Simulation summary

## HfMoSe3Te (space group No. 156), +3% biaxial strain in (0001), no Poisson relaxation
LDA results
DOS within ~0.2 eV of EF: 0.334 states/eV per atom

## ordered AlSe0.75S0.25 (space group No. 156)
HSE06@PBE results
computed direct gap Eg,dir: 3.084 eV

## PbZnO2 (space group No. 129), +3% (001) biaxial strain
PBEsol results
remark: doubtful: the gap is so narrow that the bands may be inverted
direction-averaged hole mass mh (harmonic mean): 0.769 m_e

## h-BN (space group P63/mmc), +3% uniaxial strain along [1-100]
GW (G0W0@PBE) results
computed direct gap Eg,dir: 4.958 eV
expt.: BN (hexagonal (layered), P63/mmc): smallest direct gap 6.42 eV (film, 300 K, photocurrent excitation spectroscopy)

## Mo (space group Im-3m), at 1.5 GPa
LAK results
average volume per atom: 16 Å³ per atom
expt.: Mo (Im-3m) at ambient pressure: volume 15.58 Å³/atom (diffraction)

## Ga2CO (space group No. 160)
SevenNet-l3i5 (machine-learned potential) results
single-crystal elastic constant C44: 53.00 GPa

## ordered W0.5Mo0.5Se3 (space group No. 99)
PBEsol results
remark: doubtful
DOS within ~0.2 eV of EF: 0.343 states/eV per atom

## m-ZrO2
BLYP results
computed E_gap: 3.7 eV
expt.: band gap 5.5 eV

## SnGeSb2TeSe4 (space group Cm)
HSE06@PBE results
remark: doubtful: the step to a band edge, which was taken from another method's bands, may not hold here
computed direct gap Eg,dir: 0.356 eV

## In2CO (space group No. 166), uniaxially strained by -2.4% along [0001]
PBE results
mean lateral strain ε_lat: 0.538 %

## GaBAsSb (space group P3m1)
LDA results
computed E_gap: 0.0 eV

## HfZrSe4 (space group P-4m2)
vdW-DF-C09 results
direction-averaged hole mass mh (harmonic mean): 0.269 m_e

## ordered Cd0.5Zn0.5O (space group No. 156), +0.75% (10-10) biaxial strain
revPBE+D3 results
energy relative to the unstrained structure: 0.594 meV/atom
average in-plane stress (tensile positive): 0.997 GPa

## galena (PbS)
r2SCAN results
remark: without LO-TO splitting
highest phonon wavenumber at q = 0 (without LO–TO splitting): 47 cm⁻¹
expt.: highest zone-centre phonon 65.04 cm⁻¹ (300 K, zone-centre TO phonon)

## Ta2Mo (space group No. 164)
PBE results
DOS within ~0.2 eV of EF: 0.946 states/eV per atom
average electron speed at the Fermi level: 4.569 10⁵ m/s

## TaVCN (space group No. 25), uniaxially strained by +1.5% along [100]
PBE results
DOS within ~0.2 eV of EF: 0.681 states/eV per atom
energy relative to the unstrained structure: 5.053 meV/atom
uniaxial stress (tension positive): 10.70 GPa